formula; symmetry; system; theory; remark; result; expt.
VMnCr; Cmme, no. 67; superlattice, 2/2 stacking; PET-OMat-S (machine-learned potential); -; volume 11.8 Å³/atom; -
GaTeSiAs; -; atomically thin sheet, bilayer, parallel stacking, Te over Te; HSE06+D3; doubtful; ionization potential 5.78 eV; -
LaZr₂Pd₂; I4/mmm, no. 139; -; PBEsol; -; formation energy -0.46 eV/atom; -
SnSb; Pmma, no. 51; superlattice, 1/1 stacking; r2SCAN; -; volume 28.4 Å³/atom; SnSb (Fm-3m): volume = 28.79 Å³/atom (diffraction)
LaFeC₂; Cc, no. 9; -; r2SCAN; doubtful; formation energy -0.24 eV/atom; -
HfBiSb; P4/nmm; 1 + 1 superlattice; vdW-DF; doubtful; elastic constant C12 70.84 GPa; -
NaSrSb; F-43m, no. 216; -; vdW-DF; -; electron effective mass 0.19 m_e; -
Sb₂S₂Te; -; atomically thin sheet, bilayer, parallel stacking, S over Sb; r²SCAN+rVV10; -; electron affinity 4.88 eV; -
MoBO₄; I-4, no. 82; -; r2SCAN; -; magnetic moment 0.17 μB/atom; -
trigonal BaSi₂; P-3m1, no. 164; -; MS-B86bl; -; calculated band gap 0.00 eV; BaSi2 (phase not stated): band gap = 1.3 eV (indirect, approximate)
wurtzite MgS; P6₃mc, no. 186; -; r2SCAN; -; volume 22.6 Å³/atom; MgS (Fm-3m): volume = 17.61 Å³/atom (diffraction)
Ta₂VFe; P4/mmm, no. 123; -; TASK; doubtful; "density of states within about 0.4 eV of the Fermi level 0.727 states/eV per atom; spin polarisation near the Fermi level 15.65 %; largest spin moment on one atom 1.830 μB"; -
Mn₂FeIr₂CoGa₂; P-4m2, no. 115; -; PBEsol; -; "density of states within about 0.4 eV of the Fermi level 0.677 states/eV per atom; spin polarisation near the Fermi level 78.32 %; largest spin moment on one atom 2.859 μB"; -
CrFeIr₂; Pmm2, no. 25; -; MACE-MPA-0 (machine-learned potential); -; volume 13.1 Å³/atom; -
RbO; Cmce, no. 64; -; r2SCAN; -; "density 3.808 g/cm³; mean distance to the nearest neighbour 2.167 Å; lattice constant a 7.087 Å; lattice constant b 7.307 Å; lattice constant c 6.835 Å; mean distance from Rb to its 6 nearest neighbours 2.843 Å"; RbO (orthorhombic, Immm): density = 3.65 g/cm³
CrRh₃Zn₂; P4/mmm, no. 123; -; r2SCAN; -; "density of states within about 0.4 eV of the Fermi level 0.622 states/eV per atom; spin polarisation near the Fermi level 43.17 %; largest spin moment on one atom 2.631 μB"; -
CdSiN₂; I-42d, no. 122; -; PET-OMAD-S (machine-learned potential); -; volume 11.8 Å³/atom; -
BaSrCu₂Si₄; C2/m, no. 12; superlattice, 2/2 stacking; PBEsol; -; formation energy -0.36 eV/atom; -
Cr₄AlGa; P4/nmm, no. 129; superlattice, 2/2 stacking; PBEsol; doubtful: the cells may be in different spin or electronic states, so their differences needn't come from the stated change; Young's modulus (Hill average) 270.5 GPa; -
RhSn₂; Cmce, no. 64; -; r2SCAN; -; formation energy -0.40 eV/atom; -
Pd₂NiPtSi₂; Pmm2, no. 25; superlattice, 3/3 stacking; MACE-MPA-0 (machine-learned potential); -; "shear modulus (Hill average) 41.00 GPa; Young's modulus (Hill average) 114.2 GPa; Poisson's ratio (Hill average) 0.392; longitudinal speed of sound in a polycrystal 4.744 km/s; transverse speed of sound in a polycrystal 1.997 km/s; elastic Debye temperature 278.5 K"; -
TaSi; Pnma, no. 62; -; LDA; -; density of states within about 0.4 eV of the Fermi level 0.533 states/eV per atom; -
TiGeO₄; P-42₁m, no. 113; superlattice, 2/2 stacking; TASK; -; median energy of the optical transitions 7.885 eV; -
Mg₂Ag₃Hg; P-3m1, no. 164; -; r2SCAN; -; "density 8.671 g/cm³; mean distance to the nearest neighbour 2.827 Å; lattice constant a 4.676 Å; lattice constant c 5.792 Å; mean distance from Hg to its 8 nearest neighbours 2.915 Å"; -